Computed values

Within r2SCAN, Zr3InN4 (Pm-3m) is found to have a formation enthalpy of -1.32 eV per atom. W (Im-3m) was studied in rSCAN, where its near-Fermi-level density of states (DOS, window half-width ≈ 0.2 eV) equals 0.398 states/eV per atom, its avg. Fermi velocity vF equals 8.739 10⁵ m/s, its G_VRH equals 156.4 GPa, its Young's modulus (Voigt–Reuss–Hill average) equals 405.4 GPa, its elastic stiffness coefficient c11 equals 567.2 GPa and its elastic stiffness coefficient c12 equals 212.8 GPa. In experiments on it, the shear modulus is 160 GPa (298 K, annealed), the Young's modulus is 410 GPa (bcc, 293 K), the C11 is 501 GPa (bcc, single crystal, 298 K) and the C12 is 198 GPa (cubic, single crystal, 293 K). SiGe (P3m1, No. 156) (-0.75% uniaxial deformation along [0001]) was studied in PET-OMat-S (machine-learned potential) (remark: without LO-TO splitting), where its top zone-centre optical mode equals 472 cm^-1. Measurements on Si0.5Ge0.5 (diamond-type random alloy, Fd-3m) find a highest zone-centre phonon of 490 cm⁻¹ (film, 300 K, Raman scattering). PdSn4 (Ccce, No. 68) was studied in PBE, where its formation enthalpy equals -0.23 eV per atom. As measured, it has a formation enthalpy of -135 kJ/mol.